First-principles data

| Formula | Space group | Case | experiment | Method | Result |
|---|---|---|---|---|---|
| nickelous oxide | - | two-dimensional crystal | - | LDA | average DOS within approximately ±0.2 eV of the Fermi level 1.071 states/eV per atom; spin polarization near the Fermi level -17.89 %; maximum local spin moment 0.570 μ_B |
| TaSiC2 | P3m1 | - | - | PBEsol | average DOS within approximately ±0.4 eV of the Fermi level 0.338 states/eV per atom |
| NaYCr$_{2}$O$_{6}$ | Pmn2$_{1}$ | - | - | PBE+U | maximum local spin moment 2.170 μ_B |
| ordered Ga$_{0.2}$Al$_{0.8}$P | R3m | - | - | PBEsol | C13 45.95 GPa; C33 167.8 GPa; C44 41.39 GPa; Poisson's ratio from the Hill-averaged bulk and shear moduli 0.270; Vickers hardness predicted by an empirical model 7.094 GPa; aggregate compressional wave velocity V$_{P}$ 7.424 km s⁻¹ |
| SnSeTe | P3m1 | uniaxial strain ∥ [1$\bar{1}$00]: -2.25% | - | LDA (VWN) | average DOS within approximately ±0.2 eV of the Fermi level 0.529 states/eV per atom; mean magnitude of the group velocity on the Fermi surface 6.778 10⁵ m/s |
| ordered YSc$_{0.5}$Al$_{0.5}$N$_{2}$ | R3m | - | - | PBEsol | lattice parameter a 3.250 Å; c lattice constant 31.52 Å; density 5.284 g cm⁻³; mean NN distance 2.268 Å |
| Al2Cu | P4/mmm | - | - | EAM (force field) | lowest zone-center optical phonon frequency (negative if imaginary) 77.69 1/cm |
| β-cobalt metal | - | - | C12 = 160 GPa (298 K), C44 = 92 GPa (298 K); Co (cubic close-packed (fcc), nanocrystalline, Fm-3m): ordered moment = 1.8 μB (film, 21.6 nm, for Co, 300 K, SQUID magnetometry) | optB88-vdW | C12 175.7 GPa; C44 142.0 GPa; maximum local spin moment 1.613 μ_B |
| cubic RbPbBr3 | Pm-3m | at 2 GPa | - | WC | directional harmonic mean hole mass ⟨1/m$_{h}$*⟩⁻¹ 0.119 m_e |
| ZnSiN2 | P3m1 | at 6 GPa | - | PBE | computed VBM–CBM gap 0.77 eV |
| ordered WS$_{1.5}$Se$_{0.5}$ | P3m1 | - | - | GFN1-xTB (tight binding) | V/N 17.4 Å³ per atom |
| CdSnSbBi | Pmm2 | -2% biaxial strain in the (100) plane | - | rev-vdW-DF2 | longest Sn bond length in the first coordination shell 3.605 Å; strain perpendicular to the (100) plane 2.565 % |